Computed values

r2SCAN+U gives BaMn2O(PO4)2 [C2] a V/N of 13.3 Å^3/atom. r²SCAN gives Ba3Tm4O9 [R3] a V/N of 16.3 Å^3/atom. Experimentally, it has a volume of 16.51 Å³/atom (diffraction). r²SCAN predicts that tetragonal GaZn2CuSe4 [I-4] has a V/N of 22.2 Å^3/atom. r²SCAN gives orthorhombic SmK3O3 [Imma] a V/N of 20.9 Å^3/atom. r2SCAN+rVV10 gives tetragonal In4SbTe3 [I4/mmm] a V/N of 29.0 Å^3/atom. r²SCAN gives HfZr3N4 [P-6m2] a V/N of 11.9 Å^3/atom. r2SCAN+rVV10 gives monoclinic ThTlF5 [P2_1/c] a V/N of 15.9 Å^3/atom. r²SCAN predicts that Ag2MgGeS4 [I-4] has a V/N of 22.4 Å^3/atom. GGA-PBEsol gives tetragonal ZnZr2 [I4/mmm] a V/N of 19.7 Å^3/atom. r2SCAN+D4 predicts that monoclinic Ge2SiAs3 [C2/m] has a V/N of 23.6 Å^3/atom. r2SCAN+rVV10 predicts that Zn4Te3S [P-43m] has a V/N of 25.8 Å^3/atom. r²SCAN predicts that Zr4CN [Imma] has a V/N of 16.9 Å^3/atom.